* Mg₄IrPtIn₂ (space group P-6m2, hexagonal): PET-OMat-S (machine-learned potential) lowest optical phonon frequency at Γ (imaginary shown as negative) 52.75 cm^-1
* Nb₃CN₂ (space group Amm2, orthorhombic): MACE-MPA-0 (machine-learned potential) lowest optical phonon frequency at Γ (imaginary shown as negative) 117.0 cm^-1
* In3GaN4 (space group I-42m): DFT-PBEsol lowest optical phonon frequency at Γ (imaginary shown as negative) 125.2 cm^-1, mean κ_lat (T = 300 K) 62.47 W/(m K), phonon thermal conductivity κ_ph in the plane normal to c at room temperature 63.90 W/(m K), c-axis lattice thermal conductivity at room temperature 59.61 W/(m K), isotopically pure lattice thermal conductivity κ_pure at room temperature, averaged over x, y and z 63.59 W/(m K)
* RbMgSbBr₆ (space group P312, trigonal): DFT-PBEsol lowest optical phonon frequency at Γ (imaginary shown as negative) 24.88 cm^-1, mean electronic dielectric constant ε_∞ 3.549, isotropically averaged refractive index n(λ → ∞) 1.884, extraordinary minus ordinary refractive index -0.224
* Hf₂ZrS₆ (space group Cm, monoclinic), +2% uniaxial deformation along [100]: DFT-PBEsol lowest optical phonon frequency at Γ (imaginary shown as negative) 59.29 cm^-1
* RbMgBi (space group P4/nmm, tetragonal): PET-OMat-S (machine-learned potential) lowest optical phonon frequency at Γ (imaginary shown as negative) 48.70 cm^-1
* Ti3Au (space group P4/mmm): EAM (force field) (remark: doubtful: it relaxed to a cell whose proportions differ from the given one's by over 8%) lowest optical phonon frequency at Γ (imaginary shown as negative) 79.36 cm^-1
* Cd2GeSiAs4 (space group I-4), at 1.5 GPa: DFT-PBEsol lowest optical phonon frequency at Γ (imaginary shown as negative) 39.50 cm^-1
* NS (space group P2₁/c, monoclinic), pressurized to 1.5 GPa: rVV10 (remark: doubtful: a label or description may not fit the structure that was computed) lowest optical phonon frequency at Γ (imaginary shown as negative) 105.6 cm^-1
* Sr₄GeTeI₂ (space group P2/m, monoclinic): PET-OMat-S (machine-learned potential) lowest optical phonon frequency at Γ (imaginary shown as negative) 28.98 cm^-1
* CrGa (space group Cmcm): DFT-PBEsol lowest optical phonon frequency at Γ (imaginary shown as negative) 55.21 cm^-1
* CdHg₂Zn₃Se₆ (space group P3m1, trigonal): Stillinger-Weber (force field) lowest optical phonon frequency at Γ (imaginary shown as negative) 27.69 cm^-1
* GeO₂ (space group C2/m, monoclinic): DFT-r2SCAN lowest optical phonon frequency at Γ (imaginary shown as negative) 146.7 cm^-1, mean κ_lat (T = 300 K) 31.78 W/(m K), isotopically pure lattice thermal conductivity κ_pure at room temperature, averaged over x, y and z 33.01 W/(m K) [observed: GeO2 (P42/mnm): thermal conductivity = 52.9 W/(m K) (film, 1100 nm, along c, 300 K, time-domain thermoreflectance)]
* Au₂In₂BiSb (space group P-4m2, tetragonal), (001)-plane biaxial strain: +3%, cell clamped out of plane: DFT-HSE06 lowest optical phonon frequency at Γ (imaginary shown as negative) 37.14 cm^-1
* Li₂CdSiSe₄ (space group I-4, tetragonal): rev-vdW-DF2 lowest optical phonon frequency at Γ (imaginary shown as negative) 52.27 cm^-1
* HRhS₂ (space group Pmn2₁, orthorhombic), (010)-plane biaxial strain: +2%, cell clamped out of plane: PET-OMAD-S+D3(BJ) (machine-learned potential) lowest optical phonon frequency at Γ (imaginary shown as negative) 96.99 cm^-1